r2SCAN+rVV10 predicts that Cl₅PaPu (space group #11) has a net magnetic moment μ of 1.14 μB/atom.
r2SCAN+rVV10 shifted to the HSE06 gap gives Br₆CsIn₂La (space group #146) a lowest photon energy with direct absorption coefficient α_dir ≥ 1 μm⁻¹ of 4.07 eV, a computed absorption onset relative to the band gap of 0.26 eV, a lowest photon energy with direct absorption coefficient α_dir ≥ 10 μm⁻¹ of 4.21 eV, a linear absorption coefficient (direct transitions, 589 nm) of 0.00 per μm and an ideal solar conversion efficiency of a 0.5 micron thick PV cell without phonon-assisted absorption of 0.0 %.
r2SCAN predicts that Nb₁₄RuTa (space group #123) has a reflectance at a wavelength of 450 nm of 59 %, a reflectance at a wavelength of 550 nm of 60 %, a reflectance at a wavelength of 633 nm of 60 % and a reflectance at a wavelength of 650 nm of 60 %.
r2SCAN gives YMg2GaGe2 (space group Pmc21) an average QTAIM atomic volume of Y of 16.6 Å³, an average QTAIM atomic volume of Mg of 7.3 Å³, an average QTAIM atomic volume of Ga of 21.8 Å³ and an average QTAIM atomic volume of Ge of 34.5 Å³.
r2SCAN+rVV10 predicts that C₁₂H₁₂N₄O₈P₂Zn₂ (space group #14) has a volume of 9.6 A^3/atom. As measured, C12H12N4O8P2Zn2 (P21/c) has a volume of 10.00 Å³/atom (100 K, diffraction).
r2SCAN+U gives PuSb4O12 (space group Im-3) a Sb 5p electron count per atom (filled states) of 1.0, a DOS-weighted average of E − E_VBM over occupied Sb 5p states of -4.67 eV, an O 2p electron count per atom (filled states) of 5.0 and a DOS-weighted average of E − E_VBM over occupied O 2p states of -2.07 eV.
r2SCAN+U+rVV10 predicts that Cl₆MgNiRb (space group #5) has an average QTAIM atomic volume of Rb of 28.4 Å³, an average QTAIM atomic volume of Mg of 5.4 Å³, an average QTAIM atomic volume of Ni of 9.3 Å³ and an average QTAIM atomic volume of Cl of 30.3 Å³.
r2SCAN predicts that Rh7In (space group Fm-3m) has a lightness in the CIE L*a*b* color space of 91, a redness (a*) of 0.00, a b* of 7 and a CIE 1976 a,b chroma of 7.